A neutral v_Ga center in MoCoGa (space group I4mm) (27-atom cell) was studied in HSE, where its electronic density of states near the Fermi level (within about 0.4 eV) equals 0.369 states/eV per atom, its near-EF spin polarization equals -32.18 % and its maximum site-projected spin moment equals 1.811 μB.

Within r2SCAN+SOC, a neutral Sn_Pt center (site 2 of 2) in La₅Pt₂Sn (space group Fmmm) (32-atom cell) is found to have an electronic density of states near the Fermi level (within about 0.4 eV) of 0.969 states/eV per atom.

Within LAK, a Sc_Ir center in IrO₂ (space group P4₂/mnm) (1 in 8) is found to have an electronic density of states near the Fermi level (within about 0.4 eV) of 0.464 states/eV per atom.

A Cu_Ru center (site 4 of 10) in MoRu₅Co (space group P3m1) (10% Cu) was studied in optB88-vdW, where its electronic density of states near the Fermi level (within about 0.4 eV) equals 1.022 states/eV per atom, its near-EF spin polarization equals -0.45 %, its cell spin magnetic moment equals 0.962 μB and its maximum site-projected spin moment equals 0.885 μB.

Within HSE, a neutral v_Al center in Cu₃AlTe₄ (space group I4̄2m) (32-atom cell) is found to have an electronic density of states near the Fermi level (within about 0.4 eV) of 0.542 states/eV per atom.

Within r2SCAN+D3(BJ)-ATM, a C_N center (site 2 of 2) in Hf₄InN₃ (space group P6₃/mmc) (1 in 18) is found to have an electronic density of states near the Fermi level (within about 0.4 eV) of 0.220 states/eV per atom.

A neutral Nᵢ center in Pt₂Cu₃ (space group Pm) (30-atom cell) was studied in r²SCAN, where its electronic density of states near the Fermi level (within about 0.4 eV) equals 0.519 states/eV per atom.

Within r2SCAN+rVV10+SOC, HfTi₂C₂N (space group P3m1) is found to have an electronic density of states near the Fermi level (within about 0.4 eV) of 0.208 states/eV per atom.

A neutral Al_Pd center in Ti₂Pd₂Au₂InAl (space group P4̄m2) (32-atom cell) was studied in HSE, where its electronic density of states near the Fermi level (within about 0.4 eV) equals 0.373 states/eV per atom.

Within HSE, a neutral Mo_Ta center in Ta₂Mo₃ (space group I4/mmm) (25-atom cell) is found to have an electronic density of states near the Fermi level (within about 0.4 eV) of 0.421 states/eV per atom.

A Be_Pt center in L10 CoPt (space group P4/mmm) (1 in 16) was studied in r²SCAN, where its electronic density of states near the Fermi level (within about 0.4 eV) equals 0.802 states/eV per atom, its near-EF spin polarization equals -64.57 %, its cell spin magnetic moment equals 38.48 μB and its maximum site-projected spin moment equals 2.179 μB.

Within rev-vdW-DF2, a neutral v_Cu center in TiCu₂Al (space group P6₃/mmc) (32-atom cell) is found to have an electronic density of states near the Fermi level (within about 0.4 eV) of 0.525 states/eV per atom.

Within HISS, Re substituting for Si in Co2FeSi (space group Fm-3m) (1 in 8) is found to have an electronic density of states near the Fermi level (within about 0.4 eV) of 0.116 states/eV per atom, a near-EF spin polarization of 93.59 %, a cell spin magnetic moment of 51 μB and a maximum site-projected spin moment of 3.437 μB.

Within HSEsol, a neutral v_Au center (14-fold site) in Au₁₀Zn₂Bi (space group P1̄) (26-atom cell) is found to have an electronic density of states near the Fermi level (within about 0.4 eV) of 0.274 states/eV per atom.

Within WC, a Pb_Nb center in C15 NbCo₂ (space group Fd3̄m) (1 in 8) is found to have an electronic density of states near the Fermi level (within about 0.4 eV) of 1.479 states/eV per atom.

Within WC, inverse perovskite Yb₃PbO (remark: doubtful: the average over energy may be far from the value at the Fermi level itself, and can even change the other way) is found to have an electronic density of states near the Fermi level (within about 0.4 eV) of 7.745 states/eV per atom.

Se substituting for C in rock-salt TiC (space group Fm-3m) (1 in 27) was studied in GGA-PBEsol, where its electronic density of states near the Fermi level (within about 0.4 eV) equals 0.194 states/eV per atom.

Within BEEF-vdW, AgInSe2 (space group R-3m) is found to have an electronic density of states near the Fermi level (within about 0.4 eV) of 0.345 states/eV per atom.

La₇Pt₂₈Al₁₉Sn₂ (space group P1) (close pair) was studied in r²SCAN, where its electronic density of states near the Fermi level (within about 0.4 eV) equals 0.277 states/eV per atom and its pair interaction energy E_int (negative values indicate attraction) equals -1.314 eV.

SrTaIr (space group P4/nmm) was studied in GGA-PBEsol, where its electronic density of states near the Fermi level (within about 0.4 eV) equals 0.760 states/eV per atom.

Within GGA-PBEsol, a neutral Pt_Ni center (next to 1 Ge and 5 Si) in PtNi₅GeSi₅ (space group Pm) (24-atom cell) is found to have an electronic density of states near the Fermi level (within about 0.4 eV) of 0.269 states/eV per atom.

A neutral v_Sb center (site 1 of 2) in La₅YSb₆ (space group C2/m) (36-atom cell) was studied in r²SCAN, where its electronic density of states near the Fermi level (within about 0.4 eV) equals 0.267 states/eV per atom.

Within MS2, ZrAl₈B₁₈ (space group R3̄m) (far pair) is found to have an electronic density of states near the Fermi level (within about 0.4 eV) of 0.126 states/eV per atom.

Within DFT-LDA, Sc₆Te₅BrS₆ (space group P1̄) (far pair) is found to have an electronic density of states near the Fermi level (within about 0.4 eV) of 0.330 states/eV per atom.

Within HSE, FeB (space group Cmcm) is found to have an electronic density of states near the Fermi level (within about 0.4 eV) of 0.240 states/eV per atom, a near-EF spin polarization of -20.80 % and a maximum site-projected spin moment of 3.004 μB. In experiments on FeB (Pnma), the ordered moment is 1.1 μB (for Fe, 4 K, magnetisation).

A neutral S vacancy (site 6 of 8) in ZrNb2MoS8 (space group P3m1) (36-atom cell) was studied in r2SCAN+rVV10 (remark: doubtful: the cells may differ in a second way, such as a distortion that only some of them made, so their differences needn't come from the stated change), where its electronic density of states near the Fermi level (within about 0.4 eV) equals 0.369 states/eV per atom and its near-EF spin polarization equals -17.29 %.

A neutral Rh_Ru center in Ba₂RuRhGe₂ (space group P4̄m2) (24-atom cell) was studied in r²SCAN, where its electronic density of states near the Fermi level (within about 0.4 eV) equals 0.547 states/eV per atom.

Within r²SCAN, CdLaPd (space group P6̄2m) is found to have an electronic density of states near the Fermi level (within about 0.4 eV) of 0.621 states/eV per atom.

A Nb_W center in D019 WCo₃ (space group P6₃/mmc) (1 in 6) was studied in MS-PBEl, where its electronic density of states near the Fermi level (within about 0.4 eV) equals 0.614 states/eV per atom, its near-EF spin polarization equals 3.13 %, its cell spin magnetic moment equals 7.921 μB and its maximum site-projected spin moment equals 0.569 μB.

Within r2SCAN+SOC, a neutral In_Sn center in Sr₂InSn (space group Fm3̄m) (32-atom cell) is found to have an electronic density of states near the Fermi level (within about 0.4 eV) of 0.535 states/eV per atom.

Within GGA-PBEsol, a Zr_La center in La₂RuNi₃ (space group R3̄m) (1 in 8) is found to have an electronic density of states near the Fermi level (within about 0.4 eV) of 0.805 states/eV per atom.

Mg2Cu2HfSiO8 (space group C2/m) was studied in SOGGA, where its electronic density of states near the Fermi level (within about 0.4 eV) equals 0.456 states/eV per atom, its near-EF spin polarization equals -67.23 % and its maximum site-projected spin moment equals 0.589 μB.